* YAgF4 (R-3m): DFT-HSE06 theoretical band gap 4.41 eV
* (001) scheelite-type zirconium silicate surface, t_film = 10.6 Å: HSE06@PBE theoretical band gap 6.12 eV; vs experimental value: bulk ZrSiO4 (I41/amd): band gap 7.1 eV (estimate from synchrotron-excited luminescence spectra)
* ordered In0.5Al0.5N (P3m1): HSE06@PBE theoretical band gap 1.92 eV; vs experimental value: In0.5Al0.5N (alloy, wurtzite, P63mc): optical gap 2.56 eV (film, sputtered on sapphire, degenerate n-type 10^20-10^21 cm-3, Burstein-Moss shifted)
* NaLaHfZrO6 (I-4): HSE06@PBE theoretical band gap 5.88 eV
* (110) SrCu2N2 surface (P2/m), t_film = 7.5 Å: DFT-PBEsol theoretical band gap 0.00 eV
* PtIrGeSi (Pmn21), (100) surface, 7.2 Å film: DFT-PBEsol theoretical band gap 0.00 eV
* CsSnI2Br perovskite (P4/mmm): HSEsol theoretical band gap 0.81 eV; vs experimental value: CsSnI2Br (phase not stated): optical gap 1.37 eV (Tauc plot)
* orthorhombic MgSiN2 (Pna21), (010) surface, 6.5 Å film: PBE+D3(BJ) theoretical band gap 2.67 eV; vs experimental value: bulk MgSiN2 (Pna21): band gap 5.6 eV (X-ray emission and absorption)
* 1T-hafnium diselenide (P-3m1): GLLB-SC theoretical band gap 0.86 eV; vs experimental value: band gap 1.1 eV
* (001) rock-salt lead telluride surface, t_film = 6.4 Å: DFT-PBEsol theoretical band gap 1.12 eV; vs experimental value: bulk PbTe (rock-salt, Fm-3m): band gap 0.3 eV
* (11-20) CdZnSeTe surface (R3m), t_film = 8.6 Å: HSE06@PBE theoretical band gap 2.24 eV
* In2PAs (P-4m2): HSEsol theoretical band gap 0.51 eV
* (11-20) Al3P2As surface (P3m1), t_film = 3.9 Å: RPBE+D3 theoretical band gap 2.21 eV
* ZnCd2Ga2GeO8 (Cm): PBE0@PBE theoretical band gap 2.76 eV
* CrBr3 (R-3): DFT-HSE06 theoretical band gap 2.89 eV; vs experimental value: optical gap 1.48 eV (1.6 K, photoluminescence)
* (11-20) Li2HCl surface (R-3m), t_film = 11.6 Å: DFT-PBE theoretical band gap 3.79 eV